Calculated properties

[PBE+U] HgVCl4 (Imma): lead of the best altermagnetic order over the best other = 0.8 meV per magnetic atom, mean altermagnetic splitting = 0.029 eV, largest altermagnetic splitting = 0.14 eV
[r2SCAN+rVV10] orthorhombic TiRuP (Pnma): density = 7.32 g/cm³, energy above competing phases = -79 meV/atom, cohesive energy = 6.18 eV/atom, states at Fermi level = 0.72 per eV per atom
[r2SCAN+U+rVV10] CoO (P63/mmc): density = 6.48 g/cm³ [observed: CoO (phase not stated): density 6.45 g/cm³ (cubic)]
[r2SCAN+rVV10] V2O3(OH)2 (C2/m): calculated band gap = 0.1 eV [observed: V2O3(OH)2 (C2/m): optical gap 1.2 eV (nanostructure, absorption onset from reflectance)]